First-principles data

At the GGA-PBEsol level, CaMgSe2 (P4/mmm, tetragonal) shows a θD from the mean sound velocity of 354.4 K.

According to r²SCAN, AuIn2SbTe2 (I-4m2, tetragonal) has a frequency of the lowest Γ-point optical mode (negative values denote imaginary frequencies) of 18.61 cm-1.

According to r²SCAN, BaSe3 (Pc) (remark: doubtful: it relaxed to a cell whose proportions differ from the given one's by over 8%) has a cell volume per atom of 32.6 Å^3/atom. When BaSe3 (P-421m) is measured, the volume is 28.15 Å³/atom (diffraction).

According to MACE-MPA-0 (machine-learned potential), ZrRuFeSn (F-43m, cubic) has a frequency of the lowest Γ-point optical mode (negative values denote imaginary frequencies) of 186.3 cm-1.

At the PET-OMAD-S (machine-learned potential) level, SrCaAuAl (Amm2) (remark: without LO-TO splitting) shows a maximum zone-center phonon frequency (no LO-TO splitting) of 267 cm-1.

According to GGA-PBEsol, CsNaHgF6 (P3m1, trigonal) (remark: doubtful: the average over energy may be far from the value at the Fermi level itself, and can even change the other way) has a density of electronic states g(E) within roughly 0.2 eV on either side of the Fermi level of 0.898 states/eV per atom.

According to PET-OMAD-S (machine-learned potential), ScAgS2 (P-421m, tetragonal) has a compression modulus of 76 GPa.

At the r2SCAN+D3(BJ) level, α-ZrNBr shows a cell volume per atom of 21.5 Å^3/atom. In experiments on it, the volume is 21.37 Å³/atom (diffraction).

At the LAK level, LaPdSi (P-6m2, hexagonal) (-1.2% uniaxial strain along [1-100]) shows a cell volume per atom of 23.3 Å^3/atom.

At the GGA-PBEsol level, stannite-type Cu2HgGeS4 shows a cell volume per atom of 19.5 Å^3/atom. Measurements on Cu2HgGeS4 (I-42m) find a volume of 19.84 Å³/atom (diffraction).

At the GGA-PBEsol level, CdYZn4 (P6/mmm) shows a ρ(300 K) of 26.4 μΩ·cm.

According to SOGGA11, IrPdCuAl (F-43m, cubic) has a frequency of the lowest Γ-point optical mode (negative values denote imaginary frequencies) of 140.5 cm-1.

At the PBEsol+D3 level, wurtzite CdS (+3% biaxial strain in the (0001) plane) shows an elastic strain energy of 12.29 meV per atom and a half-trace of the in-plane stress tensor (compression negative) of 2.647 GPa.

At the HSE level, TiS2 (C2/m, monoclinic) (on the lattice of ZrS2) shows a theoretical electronic band gap of 0.97 eV. In the lab, unstrained TiS2 (C6 (CdI2 type), P-3m1) shows an optical gap of 0.7 eV (298 K, near-stoichiometric, slightly Ti-rich).

According to LDA, Zr2O (P-3m1, trigonal) has a density of electronic states g(E) within roughly 0.2 eV on either side of the Fermi level of 0.335 states/eV per atom and a ⟨vF⟩ of 4.478 10⁵ m/s.

According to GGA-PBEsol, Zn2TeSe (Cm, monoclinic) (+2.4% biaxial strain in the (001) plane) (remark: doubtful) has a static k value of 9.8.